YMn4Al8 (I4/mmm), Fe substituting for Mn, 25% Fe by r²SCAN -> electronic density of states near the Fermi level (within about 0.4 eV) 0.432 states/eV per atom, spin polarisation in the vicinity of the Fermi level -31.45 %, total spin magnetic moment of the cell 9.512 μ_B, maximum spin magnetic moment on a single atom 3.007 μ_B
Ca2Cu3ZnGe4 (P-4m2), neutral B interstitial, 30-atom cell, from the pure elements by HSE06 (remark: doubtful: it includes the strain energy of another functional's geometry) -> formation enthalpy 2.65 eV
ordered In0.5Ga0.25Al0.25P (Pm) by M11 -> calculated max. energy gap near EF 6.145 eV, calculated E_LUMO − E_HOMO 6.145 eV [observed: In0.5Ga0.25Al0.25P (alloy, F-43m): band gap = 2.25 eV (disordered alloy, at direct-indirect crossover composition)]
In5GaP2Sb4 (P1) by HSE06 -> electronic density of states near the Fermi level (within about 0.4 eV) 0.037 states/eV per atom
VRh7 (Fm-3m) by WC -> electronic density of states near the Fermi level (within about 0.4 eV) 1.104 states/eV per atom
Cs2Tl3I2Br3 (C2/m) by r²SCAN -> cell volume per atom 45.0 Å^3/atom
UB2O6 (C2/c) by MACE-MPA-0+D3(BJ) (machine-learned potential) -> E_form -2.85 eV per atom [observed: formation enthalpy = -2543 kJ/mol (298.15 K, reaction calorimetry)]
Mg3Cd2Zn2O7 (Cm), copper at the magnesium position (CuMg) (site 3 of 3), 1 in every 9 substituted by PBEsol+U+D3 -> total spin magnetic moment of the cell 1 μ_B, maximum spin magnetic moment on a single atom 0.679 μ_B
CsVCl6 (F-43m), (1 1 0) facet, d_slab = 14.2 Å by LDA (remark: doubtful: it includes the strain energy of another functional's geometry) -> γ_surf 0.09 J/m²
ordered CoGe0.2Si0.8 (P4/m), (1 1 0) facet, d_slab = 13.6 Å by PET-OMat-S (machine-learned potential) -> γ_surf 0.97 J/m²
ordered In0.6Ga0.4P0.4As0.6 (Cm), neutral phosphorus-on-arsenic antisite (PAs) (next to 3 Ga and 1 In), cell size N_atoms = 30 by WC -> calculated max. energy gap near EF 0.233 eV, calculated E_LUMO − E_HOMO 0.233 eV
two-layer pseudowollastonite (CaSiO3) (C2/c), tantalum at the calcium position (TaCa) (site 2 of 2), 1 in every 6 substituted by r²SCAN -> total spin magnetic moment of the cell 3 μ_B
Pt3Cu8 (C2/m), cobalt at the platinum position (CoPt) (next to 11 Cu and 1 Pt), 1 in every 9 substituted by r²SCAN -> substitution energy 0.91 eV
Hf3TaS2TeSe5 (Pm) by LDA (remark: doubtful: it includes the strain energy of another functional's geometry) -> E_form -1.19 eV per atom
La2PdAu3Ge4 (C222), copper at the gold position (CuAu) (4-fold site), 1 in every 9 substituted by GGA-PBEsol -> electronic density of states near the Fermi level (within about 0.4 eV) 0.424 states/eV per atom
NaMgSb (P4/nmm) by HSE12 -> calculated max. energy gap near EF 1.799 eV, calculated E_LUMO − E_HOMO 1.799 eV
CaLaZnIn, film, in (110) orientation,, approximately 8 Å thick, with Eu on the outermost Ca sites by GGA-PBEsol -> average nearest-neighbor distance 3.175 Å, thickness between the outermost atoms 5.505 Å, separation between a replacement atom and the closest atom in the rest of the thin film 3.314 Å
Hf3Ta3W2C8 (P2/m) by v2-sregTM -> calculated VBM–CBM gap 0.00 eV
Sc3RuPt2 (P-3m1) by PBEsol+DMFT -> maximum dynamically screened moment of a d shell in the paramagnetic state 0.117 μ_B, maximum short-time (τ = 0) d-shell moment 1.439 μ_B, m*/m_band 1.049
Rb2Cu2STe (Amm2), neutral Rb vacancy (next to 4 Cu, 4 S and 1 Te), 36-atom cell, from the pure elements by r2SCAN+D4 (remark: doubtful: it includes the strain energy of another functional's geometry) -> formation enthalpy 2.75 eV
SrNbO3 (I4/mcm), neutral Sr vacancy, 40-atom cell, from the pure elements by GGA-PBEsol -> formation enthalpy 2.11 eV
K5AuCl4 (C2/m), Sr substituting for K (next to 6 Cl), 1 in 25 by r²SCAN -> cell length a 15.04 Å, b-axis lattice constant 4.468 Å, c-axis lattice parameter 11.13 Å, mean distance between the dopant and its 6 nearest neighbours 2.928 Å, lattice volume change on a per-atom basis 0.503 %
SrCo2Ga2 (I4/mmm), (1 0 0) facet, d_slab = 8.3 Å by HSE06 (remark: doubtful: it includes the strain energy of another functional's geometry) -> γ_surf 0.12 J/m²
Rh3Co (P63/mmc), neutral Co vacancy, 24-atom cell by r²SCAN -> electronic density of states near the Fermi level (within about 0.4 eV) 1.060 states/eV per atom, spin polarisation in the vicinity of the Fermi level -15.21 %, total spin magnetic moment of the cell 21.01 μ_B, maximum spin magnetic moment on a single atom 2.269 μ_B